First-principles data

RbAg2Br3 [Cmcm]
functional: HSE06
theoretical minimum direct energy gap: 3.18 eV
theoretical band gap with SOC: 3.13 eV

RbBeSnBr5 [C2/c]
functional: r2SCAN+rVV10
V/N: 33 Å³ per atom

SrCaBiSbO6 [P222]
functional: r2SCAN
⟨V_Bader⟩(Sr): 17.2 Å³
⟨V_Bader⟩(Ca): 12.7 Å³
⟨V_Bader⟩(Bi): 16.9 Å³
⟨V_Bader⟩(Sb): 9.0 Å³
⟨V_Bader⟩(O): 14.7 Å³

SrIrO3 [Cmcm]
functional: r2SCAN
theoretical band gap with SOC: 0.00 eV
measured: SrIrO3 (Pnma): band gap 0 eV (a metal, no gap)

CaLa2PdIn3Ge2 [Amm2]
functional: r2SCAN
interband part of Im ε(ω) at a photon energy of 0.5 eV: 22
interband part of Im ε(ω) at a photon energy of 0.75 eV: 23
interband part of Im ε(ω) at a photon energy of 1 eV: 25
interband part of Im ε(ω) at a photon energy of 1.25 eV: 27
interband part of Im ε(ω) at a photon energy of 1.5 eV: 30
interband part of Im ε(ω) at a photon energy of 2 eV: 25

LaNi5Zn7 [Imm2]
functional: r2SCAN
interband part of Im ε(ω) at a photon energy of 0.5 eV: 115
interband part of Im ε(ω) at a photon energy of 0.75 eV: 62
interband part of Im ε(ω) at a photon energy of 1 eV: 43
interband part of Im ε(ω) at a photon energy of 1.25 eV: 29
interband part of Im ε(ω) at a photon energy of 1.5 eV: 23
interband part of Im ε(ω) at a photon energy of 2 eV: 20

Sc2Cu2Ga [Immm]
functional: r2SCAN
interband part of Im ε(ω) at a photon energy of 3 eV: 7.0
interband part of Im ε(ω) at a photon energy of 5 eV: 8.5

LaFeRhSi2 [I-4m2]
functional: r2SCAN
formation energy from the elements: -0.8 eV/atom

MgRuSn [Fdd2]
functional: r2SCAN
V/N: 17 Å³ per atom

DyRu2Ge2 [I4/mmm]
functional: r2SCAN
first-neighbor distance r(Ru–Ge): 2.42 Å
first-neighbor distance r(Dy–Ru): 3.23 Å

K3Po2S [P-62m]
functional: r2SCAN+rVV10
reflectance at 450 nm: 32 %
reflectance at 550 nm: 38 %
reflectance at 633 nm: 38 %
reflectance at 650 nm: 38 %

Sr2LaF7 [R3m]
functional: r2SCAN shifted to the HSE06 gap
ordinary refractive index at 589 nm: 1.52
refractive index nc at 589 nm: 1.51

SrCo2In9 [P6/mmm]
functional: r2SCAN
interband part of Im ε(ω) at a photon energy of 0.5 eV: 12
interband part of Im ε(ω) at a photon energy of 0.75 eV: 25
interband part of Im ε(ω) at a photon energy of 1 eV: 54
interband part of Im ε(ω) at a photon energy of 1.25 eV: 52
interband part of Im ε(ω) at a photon energy of 1.5 eV: 42
interband part of Im ε(ω) at a photon energy of 2 eV: 28

AgMoF6 [P-1]
functional: r2SCAN+U
bulk modulus B0: 14 GPa

Pt7Ge2Sb [I4/mmm]
functional: r2SCAN
reflectance at 450 nm: 54 %
reflectance at 550 nm: 58 %
reflectance at 633 nm: 64 %
reflectance at 650 nm: 65 %

Bi2MnPd3O8 [P-1]
functional: r2SCAN+U
saturation magnetic polarisation Js: 0.23 T
spin polarization at EF: 64 %